DFT results

Sr2CeSnO6 [P4/mmm], at 9 GPa / GGA-PBEsol / calculated band gap: 2.44 eV
HfMoN2 [#123] / r²SCAN (remark: without LO-TO splitting) / top optical phonon: 486 cm-1
Hf2ZrTiO8 [I-4], -2.4% biaxial strain in the (100) plane / CHGNet 0.3.0+D3(BJ) (machine-learned potential) / volume: 10.7 Å³/atom
Rb2MnSe2 [#72] / GGA-PBE / volume: 34.1 Å³/atom; vs experiment: volume = 33.13 Å³/atom (diffraction)
CuSnO2 [#74], -1% biaxial strain in the (100) plane / GGA-PBEsol / density of states within about 0.2 eV of the Fermi level: 0.463 states/eV per atom / spin polarisation near the Fermi level: 12.28 % / largest spin moment on one atom: 0.154 μB / energy relative to the unstrained cell: 1.423 meV/atom / mean in-plane stress, positive in tension: -1.077 GPa
rock-salt BaS [Fm-3m] / GGA-PBEsol / calculated band gap: 1.96 eV; vs experiment: band gap = 3.81 eV (NaCl structure, 2 K, indirect, X-Gamma)
InTe [#140], +2% biaxial strain in the (001) plane / GGA-PBEsol / energy relative to the unstrained cell: 3.532 meV/atom / mean in-plane stress, positive in tension: 0.893 GPa
W2MoO9 [#65] / HSE06@PBE / calculated smallest direct gap: 2.583 eV
CdHgZn2Te4 [R3m], +0.75% biaxial strain in the (0001) plane / PET-OMAD-S (machine-learned potential) / volume: 31.5 Å³/atom
SrPbP [#187], at 2 GPa / PBEsol+D3(BJ) / density of states within about 0.2 eV of the Fermi level: 0.357 states/eV per atom / mean Fermi velocity: 6.378 10⁵ m/s
HfWN2 [#187], at 8 GPa / r²SCAN / calculated band gap: 0.00 eV
Fe4Co3Ni [Pmm2], -2% biaxial strain in the (010) plane / GGA-PBEsol (remark: doubtful) / net moment: 0.86 μB/atom
Mn3Ga [#223] / GGA-PBEsol / volume: 11.1 Å³/atom
GaAlP2 [#156] / r²SCAN (remark: doubtful: it includes the strain energy of another functional's geometry) / energy of formation: -0.62 eV/atom
InGa5N6 [#8], +2% uniaxial strain along [100] / MACE-MPA-0 (machine-learned potential) / volume: 12.4 Å³/atom
WMoS4 [P-6m2], +1.5% biaxial strain in the (0001) plane / optB88-vdW / hole mass (harmonic mean over directions): 0.616 m_e